First-principles data

Compound  Space group  Method  Remark  Calculated bandgap [eV]  measured
Cu2MgSiTe3S  Cm  HSE06  -  1.78  -
SrLa2Al2O7  Cmmm  G0W0 with spin-orbit coupling  -  5.54  -
Ca2NiSi  Amm2  r2SCAN  -  0.00  -
Li3Cr4O8  R-3m  r2SCAN+U  -  0.48  -
K2GeOS2  C2/m  HSE06  -  4.09  -
Zr2TiC3  P-3m1  r2SCAN  -  0.00  -
monoclinic AlNbO4  -  HSE06  -  5.12  -
YCr(BO3)2  R-3  r2SCAN  -  3.23  -
Sc2O2Se  P63/mmc  r2SCAN  -  1.48  -
stoiberite (Cu5V2O10)  -  r2SCAN+U  -  0.79  Cu5V2O10 (P21/c): band gap = 2.03 eV (film, spectroscopic ellipsometry)
K2B2S7  C2/c  HSE06  -  3.73  -
Ga4GeS4  Pa-3  HSE06  -  2.87  -
SrS3  Aea2  GW (G0W0 from r2SCAN)  -  2.84  -
Ruddlesden–Popper Sr3Ti2O7  -  HSE06  -  3.44  band gap = 3.44 eV (powder, 295 K, diffuse reflectance)
Rb2KAlO3  C2/m  HSE06  -  4.37  -
Cs3SbS3  P213  r2SCAN+rVV10  -  2.96  -
RbSbF6  R-3  r2SCAN  -  6.27  -
Na4Ba3P4  Immm  HSE06  -  0.91  -
Na2ZnSn3  Cm  HSE06  -  0.00  -
MnCu7  Fm-3m  r2SCAN  -  0.00  -
YZnAsO  P4/nmm  HSE06  -  1.81  band gap = 1.9 eV (optical)
Sr2AuSb  Fm-3m  HSE06  -  0.88  -
YI3  R-3  HSE06  -  3.67  -
2H-LiTaS2  P63/mmc  r2SCAN  -  0.87  -
Ba2CaWO6  I4/m  r2SCAN  -  3.34  optical gap = 3.6 eV (at room temperature, from the onset of optical absorption)
DyNiZn  P-62m  r2SCAN  4f levels left out  0.00  -
ordered AgGa0.5Al0.5S2  I-4  HSE06  -  2.71  -
Rb3TlF6  I4/mmm  HSE06  -  4.93  -
α'-Sr2SiO4  -  r2SCAN  -  5.33  -
Pd15Cu4Cd  P4/mmm  r2SCANh  -  0.00  -
Na2Te2O7  Imma  DD-r2SCANH with spin-orbit coupling  -  4.20  -
Ge4SiS6  Cc  r2SCAN+rVV10  -  1.72  -